Ca2TiNbSe6 (space group P-3m1); r2SCAN meta-GGA; electronic DOS g(E_F) 0.142 states/eV per atom
tetragonal MnCo (space group No. 123); DFT (PBE); electronic DOS g(E_F) 1.010 states/eV per atom; average electron speed at the Fermi level 3.852 10⁵ m/s; spin polarization P close to the Fermi level 40.06 %; largest local spin magnetic moment μ_spin 1.034 μB
MnFePt2 (space group P4/mmm); r2SCAN meta-GGA (remark: not the ground state); electronic DOS g(E_F) 0.436 states/eV per atom; spin polarization P close to the Fermi level -42.17 %; largest local spin magnetic moment μ_spin 4.001 μB
hexagonal TaMoS₄ (space group No. 187), under an applied pressure of 0.5 GPa; rev-vdW-DF2; electronic DOS g(E_F) 0.420 states/eV per atom
Au2ZnSnTe4 (space group I-42m), +3.38% shear strain between [110] and [001]; r2SCAN meta-GGA; electronic DOS g(E_F) 0.142 states/eV per atom
hcp platinum; DFT (PBE) (remark: doubtful); electronic DOS g(E_F) 1.747 states/eV per atom
monoclinic PtNiGeSi (space group No. 4), biaxial ε_∥ = +1%, (100) plane; DFT (PBE); electronic DOS g(E_F) 0.419 states/eV per atom
trigonal TaV₂MoCN₃ (space group No. 156), biaxial ε_∥ = -1.2%, (0001) plane; r2SCAN meta-GGA; electronic DOS g(E_F) 0.259 states/eV per atom; elastic strain energy 6.310 meV/atom; avg. in-plane stress (+ = tension) -8.809 GPa
Zn4SeSTe2 (space group P2/m); r2SCAN meta-GGA (remark: doubtful); electronic DOS g(E_F) 0.220 states/eV per atom
orthorhombic Ni (nickel) (space group No. 63); rSCAN; electronic DOS g(E_F) 1.428 states/eV per atom; average electron speed at the Fermi level 2.640 10⁵ m/s; spin polarization P close to the Fermi level -78.49 %; largest local spin magnetic moment μ_spin 0.726 μB; vs measured: Ni (Fm-3m): ordered moment = 0.6 μB (for Ni, reduced to saturation at 0 K)
rock-salt titanium(III) nitride, under an applied pressure of 12 GPa; r2SCAN+rVV10; electronic DOS g(E_F) 0.390 states/eV per atom; average electron speed at the Fermi level 7.657 10⁵ m/s
orthorhombic CoB (cobalt monoboride) (space group No. 63), [100] axis strained uniaxially by +2.4%; DFT (PBEsol); electronic DOS g(E_F) 0.368 states/eV per atom; average electron speed at the Fermi level 3.070 10⁵ m/s
hexagonal Mn₃Co₃AsP₂ (space group No. 189), shear strain of +4.5% between the [11̄00] and [112̄0] directions; DFT (PBE); electronic DOS g(E_F) 0.479 states/eV per atom; spin polarization P close to the Fermi level -44.25 %; largest local spin magnetic moment μ_spin 2.893 μB; elastic strain energy 6.660 meV/atom; shearing stress 3.988 GPa
TaSiC2 (space group P63mc); DFT (PBE); electronic DOS g(E_F) 0.364 states/eV per atom; Voigt–Reuss–Hill shear modulus 102.4 GPa; Hill Young's modulus E_H 261.8 GPa; second-order elastic constant C11 381.9 GPa; second-order elastic constant C12 110.3 GPa; second-order elastic constant C13 112.7 GPa
cubic Bi (elemental bismuth) (space group No. 225); SCAN; electronic DOS g(E_F) 0.705 states/eV per atom; average electron speed at the Fermi level 12.63 10⁵ m/s
trigonal Cr₂NbC₃ (space group No. 164); DFT (PBE); electronic DOS g(E_F) 0.792 states/eV per atom; spin polarization P close to the Fermi level 37.45 %; largest local spin magnetic moment μ_spin 1.536 μB
hexagonal ZrMoP (space group No. 189), biaxial ε_∥ = -1.6%, (0001) plane; DFT (PBEsol); electronic DOS g(E_F) 0.486 states/eV per atom; elastic strain energy 10.73 meV/atom; avg. in-plane stress (+ = tension) -6.785 GPa
orthorhombic Pb₂Si₂Ge₃C (space group No. 42); DFT (PBE); electronic DOS g(E_F) 0.349 states/eV per atom
orthorhombic CuBiH₄ (space group No. 65); rSCAN; electronic DOS g(E_F) 0.192 states/eV per atom
orthorhombic RuWO₅ (space group No. 38), biaxial ε_∥ = +1.5%, (100) plane; DFT (PBEsol); electronic DOS g(E_F) 0.226 states/eV per atom; avg. in-plane stress (+ = tension) 7.270 GPa
GaP (gallium monophosphide), 2D form, at the lattice parameters of InP; r2SCAN meta-GGA; electronic DOS g(E_F) 0.374 states/eV per atom
rhombohedral BiInSb₂Te₆ (space group No. 160), under an applied pressure of 2 GPa; PBE+D3(BJ); electronic DOS g(E_F) 0.034 states/eV per atom
orthorhombic Ta₂NbSi₆ (space group No. 21), (001) in-plane biaxial strain of -1.5%, no out-of-plane cell relaxation; DFT-LDA; electronic DOS g(E_F) 0.367 states/eV per atom
NaEuTl2 (space group P4/mmm); DFT (PBE); electronic DOS g(E_F) 0.848 states/eV per atom; largest local spin magnetic moment μ_spin 6.609 μB
hexagonal GaTe (space group P63/mmc); DFT-LDA; electronic DOS g(E_F) 0.015 states/eV per atom
orthorhombic CuAsH₄ (space group No. 65); rev-vdW-DF2; electronic DOS g(E_F) 0.171 states/eV per atom
tetragonal VSiC₂ (space group No. 115); r2SCAN meta-GGA; electronic DOS g(E_F) 0.385 states/eV per atom; average electron speed at the Fermi level 3.165 10⁵ m/s; largest local spin magnetic moment μ_spin 0.763 μB
PtPdCo2Si4 (space group Pm), -3% uniaxial strain along [010]; optB88-vdW; electronic DOS g(E_F) 0.302 states/eV per atom
orthorhombic TiZrGe (space group No. 63), biaxial ε_∥ = +2.4%, (001) plane; DFT (PBEsol) (remark: doubtful); electronic DOS g(E_F) 1.218 states/eV per atom
Heusler MgNi₂In (space group No. 225), biaxial ε_∥ = +1.5%, (001) plane; AM05; electronic DOS g(E_F) 0.581 states/eV per atom; average electron speed at the Fermi level 5.929 10⁵ m/s; elastic strain energy 1.535 meV/atom; avg. in-plane stress (+ = tension) 1.288 GPa
cubic AlRe₃ (space group No. 225); DFT-LDA (remark: doubtful); electronic DOS g(E_F) 0.950 states/eV per atom; average electron speed at the Fermi level 3.341 10⁵ m/s
orthorhombic BaSi (barium monosilicide) (space group No. 63), at the lattice parameters of BaGe; DFT (PBEsol); electronic DOS g(E_F) 0.291 states/eV per atom